Simulation summary

r2SCAN run on GaMoTi (I4/mmm) finished: shear modulus G = 52.4 GPa, modulus of elasticity = 142 GPa, Poisson's ratio σ = 0.35, ρ = 7.35 g/cm3, incompressibility K = 163 GPa, universal anisotropic index = 7.8
r2SCAN run on yttrium monoaluminate (Pnma) finished: shear modulus G = 125 GPa, modulus of elasticity = 314 GPa, Poisson's ratio σ = 0.25, ρ = 5.35 g/cm3, incompressibility K = 209 GPa, universal anisotropic index = 0.23; vs expt.: density 5.35 g/cm³ (orthorhombic perovskite), bulk modulus 192 GPa (isothermal equation of state from diffraction to 8.8 GPa)